[r2SCAN] Sm3Lu3MoTe2 in Amm2: volume per atom = 27.8 Å3/atom
[r2SCAN] Cs2NaOsO6 in Fmm2, orthorhombic: volume per atom = 17.0 Å3/atom
[r²SCAN+rVV10] In2TiBr6 in Fm-3m: volume per atom = 29.5 Å3/atom
[r2SCAN] CuMn2Cr2O8 in Imm2, orthorhombic: volume per atom = 10.6 Å3/atom
[r2SCAN] CsHg2I4Br in I222, orthorhombic, treated as non-magnetic: volume per atom = 61.4 Å3/atom
[r²SCAN+U] CaFeO2 in P-421m: volume per atom = 12.8 Å3/atom [measured: CaFeO2 (P4/mmm): volume 12.69 Å³/atom (diffraction)]
[r2SCAN] K3As5O9 in P31m, trigonal: volume per atom = 19.8 Å3/atom
[PBE] GdHfN2 in R-3m: volume per atom = 13.3 Å3/atom
[r²SCAN+U] Cr2O3 in P6322: volume per atom = 9.6 Å3/atom [measured: Cr2O3 (R-3c): volume 9.64 Å³/atom (diffraction)]
[r2SCAN] YRhAl in Pnma: volume per atom = 19.1 Å3/atom
[PBE] CsRbBr2 in R-3m, rhombohedral: volume per atom = 46.7 Å3/atom
[r2SCAN] Hf4MoAs3 in I4/mcm, tetragonal: volume per atom = 17.6 Å3/atom